formula; space group; case; theory; remark; result; measured
intermetallic Ti4RuAu; P4/mmm; fixed Zr4RuAu cell; r²SCAN; -; "mean nearest-neighbor separation 2.932 Å; mean distance between the Ti site and its first-shell neighbors 3.094 Å"; -
silver hafnium tungsten oxide (Ag2HfWO6); R3; -; GGA-PBEsol; -; volume per atom 13 Å3/atom; -
intermetallic VPt; Pm-3m; fixed TiPt cell; r²SCAN; -; optical constant k at λ = 589 nm 3.280; -
cesium manganese fluoride (Cs2MnF5); P4/mmm; +1% isotropic strain within the (001) plane; r²SCAN; not the ground state; magnetic moment 0.5 μB per atom; -
PdSe5SF2; P1; -; r²SCAN+rVV10; -; "density 4.850 g/cm3; mean nearest-neighbor separation 2.174 Å; unit-cell parameter a 4.308 Å; cell length b 6.981 Å; c 7.561 Å; mean bond length between the Pd site and its 2 nearest neighbours 1.971 Å"; -
AuAlBrI3; P1; -; PET-OMat-S+D3(BJ) (machine-learned potential); -; bulk modulus B 11 GPa; -
intermetallic Ca3YPt4; I4/mmm; -0.75% uniaxial deformation along [001]; AM05; -; computed band gap E_g 0.0 eV; -
cubic barium disilicide; -; +2.4% isotropic strain within the (001) plane; SG4; -; "E_strained − E_unstrained 7.986 meV atom⁻¹; avg. in-plane stress (+ = tension) 2.189 GPa"; -
COTe; R3m; -; HSE06+BSE; -; "E_b (lowest direct exciton) 2.807 eV; lowest bright exciton energy 3.313 eV"; -
calcium copper oxide (CaCuO2); Cmmm; +1% uniaxial deformation along [001]; r²SCAN; -; volume per atom 12 Å3/atom; -
intermetallic Ti2MoRh; Fm-3m; -; r²SCAN; -; "near-Fermi-level density of states (DOS, window half-width ≈ 0.2 eV) 0.887 states/eV per atom; mean Fermi velocity ⟨v_F⟩ 3.729 10⁵ m/s"; -
intermetallic Zr2IrNi; Amm2; -; r²SCAN; -; computed band gap E_g 0.0 eV; -
calcium titanium tin oxide (Ca2Ti2SnO8); C2/m; -; r²SCAN+D3(BJ)-ATM; without LO-TO splitting; ω_max(Γ) 686 cm-1; -
gallium bismuth antimonide (Ga4Bi3Sb); I4mm; -; HSE; doubtful: it includes the strain energy of another functional's geometry; E_f 0.1 eV per atom; -
anosovite-type tantalum(V) nitride; -; +1% equibiaxial strain in (100), other strain components zero; CHGNet 0.3.0 (machine-learned potential); -; "E_strained − E_unstrained 3.114 meV atom⁻¹; avg. in-plane stress (+ = tension) 3.741 GPa"; -
C18H8N4O2; C2/m; -; r²SCAN+D3(BJ); -; volume per atom 10 Å3/atom; volume = 10.04 Å³/atom (296 K, diffraction)
Hf2NbSi2Ge; Cmmm; -; GGA-PBEsol; -; minimum optical phonon frequency ω_min at the Γ point (imaginary modes negative) 23.83 cm-1; -
Hf4Ru3Co; Pmmm; -; GGA-PBEsol; -; "unit-cell parameter a 3.187 Å; cell length b 4.502 Å; c 8.987 Å; density 13.86 g/cm3; mean nearest-neighbor separation 2.737 Å; shortest Co–neighbor distance in the first coordination shell 2.720 Å"; -
intermetallic NiCu3Al; I4mm; at 2.5 gigapascals; HSE; -; near-Fermi-level density of states (DOS, window half-width ≈ 0.2 eV) 0.307 states/eV per atom; -
CoCa2PO6; Fm-3m; -; r²SCAN; -; "spin polarization around the Fermi energy -100 %; maximum spin magnetic moment on a single atom 2.974 Bohr magnetons"; -
intermetallic MgIrSn2; Cmcm; -; SCAN; doubtful: it includes the strain energy of another functional's geometry; E_f -0.4 eV per atom; -
barium titanium aluminum oxide (BaTi2AlO6); Cm; -1% uniaxial deformation along [001]; GGA-PBEsol; -; volume per atom 11 Å3/atom; -
Al6AgCuLa6Si4; P-62m; -; PET-MAD-S 1.6 (machine-learned potential); -; E_f -0.6 eV per atom; -
vysotskite (PdS); P42/m; -; WC; doubtful: it includes the strain energy of another functional's geometry; E_f -0.4 eV per atom; formation enthalpy = -75 kJ/mol (298 K, thermochemical tables)